1. GdAl3BC2 in P63mc: PBE+U largest spin moment on one atom 6.880 μB
2. Ni12PbSn3 in P4/mmm, no. 123: PBE largest spin moment on one atom 0.000 μB
3. Cu4GaTaO8 in I-4m2, no. 119: r2SCAN largest spin moment on one atom 0.671 μB
4. Mg3FeF8 in Cmmm, no. 65, +3.6% [010]/[100] shear strain: PBEsol largest spin moment on one atom 3.555 μB, energy relative to the unstrained cell 0.758 meV/atom, shear stress 0.665 GPa
5. MgFe3Ge2O8 in C2/m, no. 12: PBE+U largest spin moment on one atom 3.740 μB
6. ScTaFe2 in Fm-3m, on the lattice of TiTaFe2: r2SCAN largest spin moment on one atom 0.000 μB, Poisson's ratio (Hill average) 0.282, longitudinal speed of sound in a polycrystal 6.016 km/s, transverse speed of sound in a polycrystal 3.313 km/s, elastic Debye temperature 458.8 K
7. NaCoZr2F11 in C2/m: PBE+U largest spin moment on one atom 2.715 μB
8. vanadium(II) oxide in R-3m, no. 166, uniaxial strain ∥ [0001]: +1%: mBJ largest spin moment on one atom 2.461 μB
9. Ba2MnO3F in P4/nmm, no. 129: PBE+U largest spin moment on one atom 3.930 μB
10. CrFe2P12 in P21/c, no. 14: PBE largest spin moment on one atom 1.760 μB
11. α-lithium ferrophosphate, +0.5% (001) biaxial strain: PBEsol largest spin moment on one atom 3.585 μB, energy relative to the unstrained cell 0.194 meV/atom, mean in-plane stress, positive in tension 1.019 GPa; vs measured: unstrained LiFePO4 (olivine, orthorhombic, Pnma): ordered moment = 4.09 μB (for Fe, quoted from earlier work)
12. V4PbO8 in C2/m, no. 12: PBE+U largest spin moment on one atom 1.860 μB
13. EuGe6C8 in Imm2: PBE+U largest spin moment on one atom 6.680 μB
14. CaFe2Si4O12 in C2: r2SCAN largest spin moment on one atom 4.200 μB
15. MnC2O6 in P21/c, spins ferromagnetic: PBE+D3(BJ) largest spin moment on one atom 2.894 μB
16. Cr3Hf3C4 in P-3m1, no. 164, P = 5 GPa: PBEsol (remark: doubtful) largest spin moment on one atom 1.759 μB